Simulation summary

| Crystal | Space group | Case | Theory | Remark | Result | lab value |
|---|---|---|---|---|---|---|
| PdNi2CoIn2 | Cmmm | - | r2SCAN | - | average volume per atom 17.1 A^3/atom | - |
| Ni5GaP | P4/mmm | (100)-plane biaxial strain: -1.6% | HSE06 | - | mean density of states in a window of roughly ±0.2 eV centred on E_F 0.098 states/eV per atom; strain energy per atom 5.851 meV per atom; half-trace of the in-plane stress tensor (compression negative) -5.272 GPa | - |
| USnS | P4/nmm | - | rVV10 | - | ΔE_f -1.01 eV per atom | - |
| Ni3ZnO7 | R-3 | - | HSE06 | - | calculated minimum direct band gap 2.697 eV | - |
| In4GaAs4P | R3m | - | WC | doubtful: it includes the strain energy of another functional's geometry | ΔE_f -0.20 eV per atom | - |
| Fe5Co2Ni | R3m | (0001)-plane biaxial strain: +3.6% | HSE06 | - | calculated band gap 0.00 eV | - |
| orthorhombic PdSn | - | +0.75% axial strain in the [100] direction | PBEsol | - | mean density of states in a window of roughly ±0.2 eV centred on E_F 0.239 states/eV per atom; strain energy per atom 0.213 meV per atom; σ (uniaxial, tension positive) 0.565 GPa | - |
| In4GaAs3Sb2 | Imm2 | (010)-plane biaxial strain: +1.5% | r2SCAN | - | cell parameter a 4.033 Å; unit-cell parameter b 5.795 Å; unit cell dimension c 21.29 Å; crystallographic density D_x 6.656 g/cc; nearest-neighbor distance averaged over all atoms 2.813 Å; shortest center-to-vertex distance in the As coordination polyhedron 2.664 Å | - |
| CsCdIrCl6 | P312 | - | PBEsol | - | G_VRH 6.91 GPa; E_VRH 18.42 GPa; elastic constant C11 35.08 GPa; elastic constant C12 18.53 GPa; elastic constant C13 11.49 GPa | - |
| WTi8 | I4/mmm | - | PBEsol | - | calculated band gap 0.00 eV | - |
| TiCo3B2 | P6/mmm | - | HSE06 | doubtful | wavenumber of the lowest-lying optical phonon at the Brillouin zone centre (negative if imaginary) 107.2 cm-1 | - |
| C2H7N3O2 | P-1 | - | r²SCAN+D3(BJ) | - | average volume per atom 7.6 A^3/atom | volume = 7.98 Å³/atom (293 K, diffraction) |
| SnGeSi10 | P3m1 | - | MS0 | - | ΔE_f 0.08 eV per atom | - |
| Ca3CdS4 | Pmmm | - | mBJ | - | calculated band gap 3.41 eV | - |
| InGa2AlSb4 | P-42m | - | PBEsol | doubtful: differences from other cells or methods may come from unequal k-meshes, smearings or other settings | compression modulus 49 GPa | - |
| RuCoNi2Si8 | R-3m | at p = 6 GPa | r2SCAN | - | calculated band gap 0.00 eV | - |
| NiIr7 | I4/mmm | - | GFN1-xTB (tight binding) | - | wavenumber of the lowest-lying optical phonon at the Brillouin zone centre (negative if imaginary) 55.66 cm-1 | - |
| H8TiN2F6 | P-3m1 | - | LDA | doubtful | electron effective mass m* 8.45 m_0 | - |
| Ti2Ag2CoCuAl2 | P-4m2 | - | PBEsol | - | E_VRH 99.51 GPa; elastic constant C11 226.2 GPa; elastic constant C12 76.25 GPa; elastic constant C13 136.6 GPa; elastic constant C33 165.0 GPa; elastic constant C44 68.76 GPa | - |
| antiperovskite Sc3InN | Pm-3m | - | HSE06 | - | average volume per atom 17.7 A^3/atom | volume = 17.60 Å³/atom (diffraction) |
| ErCoC | P4_2/mmc | -0.8% axial strain in the [100] direction | PBEsol | - | average volume per atom 14.2 A^3/atom | - |
| Ba2TlO3F | P4/nmm | at the lattice parameters of Ba2InO3F | PBEsol | - | calculated band gap 0.41 eV | - |
| Nb3Mo2Cu2 | R3m | at p = 3 GPa | r2SCAN | doubtful: the average over energy may be far from the value at the Fermi level itself, and can even change the other way | mean density of states in a window of roughly ±0.2 eV centred on E_F 1.025 states/eV per atom | - |
| InAlS2Se | Cmc2_1 | (010)-plane biaxial strain: +3% | HSE06+D3 | - | distance from Al to its farthest first-shell neighbor 2.435 Å; out-of-plane strain ε_⊥ for the (010) orientation -2.449 % | - |
| Ti3ZrS3Se5 | Cm | at p = 2 GPa | OFR2 | doubtful: the average over energy may be far from the value at the Fermi level itself, and can even change the other way | mean density of states in a window of roughly ±0.4 eV centred on E_F 0.276 states/eV per atom | - |
| C4H10N4O2 | P-1 | at p = 4 GPa | r²SCAN+rVV10 | - | calculated band gap 5.27 eV | - |
| NbAs | I41md | -2.25% uniaxial strain along [110] | HSE06 | - | strain energy per atom 10.35 meV per atom; σ (uniaxial, tension positive) -8.701 GPa | - |
| AlGa3AsSb3 | P3m1 | +2% biaxial strain in the (0001) plane, other dimensions held | PET-OMat-S (machine-learned potential) | - | strain energy per atom 7.833 meV per atom; half-trace of the in-plane stress tensor (compression negative) 2.109 GPa | - |
| Ru7Pt | Fmm2 | - | PET-MAD-S 1.6 (machine-learned potential) | - | compression modulus 268 GPa | - |
| PtAgB2F8 | P-3m1 | - | PBEsol | - | average volume per atom 14.2 A^3/atom | - |
| Ag4CuIn3 | P3m1 | - | PBEsol | - | ΔE_f 0.06 eV per atom | - |
| RhGa2 | P4/mmm | - | LDA | - | mean density of states in a window of roughly ±0.2 eV centred on E_F 0.457 states/eV per atom; mean Fermi speed 6.940 10⁵ m/s | - |